Crystal, Symmetry, Method, Remark, Result, experimental value
Bi3GaO6, R3, PBE, -, calculated density 8.647 g/cm³; mean nearest-neighbor separation 2.135 Å; lattice parameter along the a axis 5.907 Å; unit-cell parameter c 15.11 Å; average bond length from Bi to its 6 closest atoms 2.420 Å, -
FeMo2Ni2, C2/m, PBE, not the ground state, calculated density 9.459 g/cm³; mean nearest-neighbor separation 2.484 Å; lattice parameter along the a axis 12.30 Å; lattice parameter b 4.111 Å; unit-cell parameter c 2.560 Å; lattice parameter β (conventional cell) 97.95 deg, -
ordered MgZnSn0.5Si0.5O4, Imm2, PBE, -, calculated density 4.936 g/cm³; mean nearest-neighbor separation 1.893 Å; lattice parameter along the a axis 5.960 Å; lattice parameter b 6.036 Å; unit-cell parameter c 8.493 Å; average bond length from Si to its 4 closest atoms 1.701 Å, -
Cl2CsITi, P4/mmm, PBEsol, -, calculated density 4.302 g/cm³; mean nearest-neighbor separation 2.806 Å; lattice parameter along the a axis 5.067 Å; unit-cell parameter c 5.692 Å; average bond length from Cl to its 2 closest atoms 2.533 Å; average bond length from I to its 2 closest atoms 2.846 Å, -
ordered Al0.75Ga0.25N, P-43m, PBEsol, -, calculated density 4.011 g/cm³; mean nearest-neighbor separation 1.902 Å; lattice parameter along the a axis 4.407 Å; average bond length from Ga to its 4 closest atoms 1.948 Å; average bond length from Al to its 4 closest atoms 1.895 Å, -
ordered Cd0.25Mg0.75S0.5Se0.5, Cmm2, PBEsol, -, calculated density 3.412 g/cm³; mean nearest-neighbor separation 2.495 Å; lattice parameter along the a axis 8.244 Å; lattice parameter b 8.255 Å; unit-cell parameter c 5.826 Å; average bond length from Mg to its 4 closest atoms 2.508 Å, -
ordered Na0.25Li0.75NbO3, R3, PBE, -, calculated density 4.234 g/cm³; mean nearest-neighbor separation 1.959 Å; lattice parameter along the a axis 5.283 Å; unit-cell parameter c 29.56 Å; average bond length from Li to its 6 closest atoms 2.254 Å; average bond length from Na to its 6 closest atoms 2.372 Å, -
Cd2Hg2MgTe6Zn, C2, r2SCAN, -, calculated density 6.048 g/cm³; mean nearest-neighbor separation 2.761 Å; lattice parameter along the a axis 6.482 Å; lattice parameter b 19.35 Å; unit-cell parameter c 6.485 Å; lattice parameter β (conventional cell) 90.03 deg, -
Bi3Fe4SbV4, P-43m, r2SCAN, -, calculated density 9.725 g/cm³; mean nearest-neighbor separation 2.524 Å; lattice parameter along the a axis 5.856 Å; average bond length from Sb to its 4 closest atoms 2.500 Å; average bond length from Bi to its 4 closest atoms 2.547 Å, -
NbS3SeW, Pmm2, PBE+D3(BJ), -, calculated density 6.715 g/cm³; mean nearest-neighbor separation 2.437 Å; lattice parameter along the a axis 3.264 Å; lattice parameter b 12.11 Å; unit-cell parameter c 5.653 Å; average bond length from Se to its 3 closest atoms 2.557 Å, -
B1 zinc oxide, -, PBEsol, -, calculated density 6.922 g/cm³; mean nearest-neighbor separation 2.137 Å; average bond length from Zn to its 6 closest atoms 2.137 Å, density 6.91 g/cm³ (rock salt)
PdPtGeSi, Pmn21, PBEsol, -, calculated density 10.86 g/cm³; mean nearest-neighbor separation 2.449 Å; lattice parameter along the a axis 3.568 Å; lattice parameter b 5.701 Å; unit-cell parameter c 6.049 Å; average bond length from Pd to its 10 closest atoms 2.697 Å, -
Al3InN4, Pm-3m, PBEsol, -, calculated density 5.438 g/cm³; mean nearest-neighbor separation 2.126 Å; lattice parameter along the a axis 4.252 Å; average bond length from Al to its 6 closest atoms 2.126 Å; average bond length from In to its 6 closest atoms 2.126 Å, -
ordered InSb0.5As0.5, P-4m2, PBEsol, -, calculated density 5.638 g/cm³; mean nearest-neighbor separation 2.703 Å; average bond length from Sb to its 4 closest atoms 2.794 Å; average bond length from As to its 4 closest atoms 2.672 Å, -
zirconium tetrachloride, P2/c, PBE+D3(BJ), -, calculated density 2.783 g/cm³; mean nearest-neighbor separation 2.396 Å; unit-cell parameter c 6.219 Å; lattice parameter β (conventional cell) 108.6 deg; average bond length from Zr to its 6 closest atoms 2.502 Å, "density 2.8 g/cm³ (monoclinic), a = 6.361, b = 7.407, c = 6.256 Å (X-ray diffraction, on the paper's own axes)"
O2S2Ta3, Pm, PBE, -, calculated density 8.959 g/cm³; mean nearest-neighbor separation 2.253 Å; lattice parameter along the a axis 9.020 Å; lattice parameter b 3.120 Å; unit-cell parameter c 9.194 Å; lattice parameter β (conventional cell) 113.7 deg, -
Al5As4GaSb2, Pmm2, r2SCAN, -, calculated density 4.159 g/cm³; mean nearest-neighbor separation 2.491 Å; lattice parameter along the a axis 4.129 Å; lattice parameter b 12.40 Å; unit-cell parameter c 5.832 Å; average bond length from As to its 4 closest atoms 2.476 Å, -
Hg2S2SeZn, P1, PBEsol, -, calculated density 6.985 g/cm³; mean nearest-neighbor separation 2.414 Å; lattice parameter along the a axis 7.060 Å; lattice parameter b 7.063 Å; unit-cell parameter c 7.082 Å; average bond length from Hg to its 4 closest atoms 2.576 Å, -
ordered Sc0.4Ga0.2Al0.4N, Imm2, PBEsol, -, calculated density 3.906 g/cm³; mean nearest-neighbor separation 1.945 Å; lattice parameter along the a axis 3.236 Å; lattice parameter b 16.52 Å; unit-cell parameter c 4.512 Å; average bond length from Sc to its 4 closest atoms 2.073 Å, -
AsAu2O8Sb, C2, PBE, -, calculated density 5.598 g/cm³; mean nearest-neighbor separation 1.866 Å; lattice parameter along the a axis 8.245 Å; lattice parameter b 6.965 Å; unit-cell parameter c 7.469 Å; lattice parameter β (conventional cell) 96.36 deg, -
GaIn2N6Sc3, P31m, PBE, -, calculated density 4.964 g/cm³; mean nearest-neighbor separation 2.066 Å; lattice parameter along the a axis 6.073 Å; unit-cell parameter c 5.429 Å; average bond length from Sc to its 4 closest atoms 2.106 Å, -
L12 CuPt3, Pm-3m, PBE, -, calculated density 18.24 g/cm³; mean nearest-neighbor separation 2.754 Å; lattice parameter along the a axis 3.894 Å; average bond length from Pt to its 12 closest atoms 2.754 Å; average bond length from Cu to its 12 closest atoms 2.754 Å, -
Sn3Ge, P-4m2, PBE, -, calculated density 5.332 g/cm³; mean nearest-neighbor separation 2.760 Å; average bond length from Ge to its 4 closest atoms 2.730 Å; average bond length from Sn to its 4 closest atoms 2.810 Å, -
Lu2TaAsO8, Cm, PBEsol, -, calculated density 8.553 g/cm³; mean nearest-neighbor separation 1.928 Å; lattice parameter along the a axis 14.70 Å; lattice parameter b 3.728 Å; unit-cell parameter c 5.210 Å; lattice parameter β (conventional cell) 93.55 deg, -
ordered Ge0.5Sn0.5O2, Pmn21, PBEsol, -, calculated density 6.548 g/cm³; mean nearest-neighbor separation 1.941 Å; lattice parameter along the a axis 3.066 Å; lattice parameter b 9.230 Å; unit-cell parameter c 4.577 Å; average bond length from Sn to its 6 closest atoms 2.049 Å, -
ordered Sc0.5Al0.5N, Pmm2, PBEsol, -, calculated density 4.213 g/cm³; mean nearest-neighbor separation 2.088 Å; lattice parameter along the a axis 3.008 Å; lattice parameter b 4.356 Å; unit-cell parameter c 9.020 Å; average bond length from Al to its 6 closest atoms 2.108 Å, -
Ge2Ni2Pd4Sn, Pm, r2SCAN, -, calculated density 10.11 g/cm³; mean nearest-neighbor separation 2.475 Å; lattice parameter along the a axis 6.496 Å; lattice parameter b 3.568 Å; unit-cell parameter c 6.523 Å; lattice parameter β (conventional cell) 118.7 deg, -
Na3O9Sb2Ta, P-3m1, LDA, -, calculated density 5.935 g/cm³; mean nearest-neighbor separation 2.110 Å; lattice parameter along the a axis 5.520 Å; unit-cell parameter c 6.759 Å; average bond length from Ta to its 6 closest atoms 1.953 Å; average bond length from Sb to its 6 closest atoms 1.950 Å, -
Co2NiPtSi8, I4/mmm, PBEsol, -, calculated density 6.156 g/cm³; mean nearest-neighbor separation 2.329 Å; lattice parameter along the a axis 5.424 Å; unit-cell parameter c 10.93 Å; average bond length from Ni to its 8 closest atoms 2.337 Å; average bond length from Pt to its 8 closest atoms 2.458 Å, -
ordered ScAuSn0.25Ge0.75, P-43m, r2SCAN, -, calculated density 8.681 g/cm³; mean nearest-neighbor separation 2.710 Å; lattice parameter along the a axis 6.295 Å; average bond length from Sn to its 4 closest atoms 2.773 Å; average bond length from Ge to its 4 closest atoms 2.710 Å, -
ordered LiMg0.5Zn0.25Cd0.25Ag2, P2/m, PBE, -, calculated density 6.749 g/cm³; mean nearest-neighbor separation 2.765 Å; lattice parameter along the a axis 7.987 Å; lattice parameter b 4.580 Å; unit-cell parameter c 7.997 Å; lattice parameter β (conventional cell) 110.0 deg, -
Hf8Zr4AlGa3, Fmm2, r2SCAN, -, calculated density 10.21 g/cm³; mean nearest-neighbor separation 3.001 Å; lattice parameter along the a axis 9.926 Å; lattice parameter b 12.59 Å; unit-cell parameter c 10.56 Å; average bond length from Al to its 12 closest atoms 3.075 Å, -